First-principles data

PBEsol run on KRb3Sr4Bi4 (I4mm) finished: average volume per atom = 45.9 A^3/atom
Stillinger-Weber (force field) run on Zn4CdSe4Te (R3m, rhombohedral), at p = 1 GPa finished: average volume per atom = 24.4 A^3/atom
AM05 run on Cs2NaLiZn2O4 (Cm) finished: average volume per atom = 16.4 A^3/atom
PBEsol run on scheelite-type VScO4 finished: average volume per atom = 10.3 A^3/atom [measured: VScO4 (I41/amd): volume 11.79 Å³/atom (296 K, diffraction)]
PET-MAD-S 1.6 (machine-learned potential) run on W3MoGeSi7 (P4mm) finished: average volume per atom = 13.5 A^3/atom
PET-OMat-S (machine-learned potential) run on Ru2SrSiP (I4mm, tetragonal) finished: average volume per atom = 18.2 A^3/atom
rMS-RPBEl run on ZrRuFeSn (F-43m), +1.6% uniaxial strain along [110] finished: average volume per atom = 16.0 A^3/atom
SCAN+rVV10 run on MnCaS2O8 (C2/m, monoclinic) finished: average volume per atom = 12.5 A^3/atom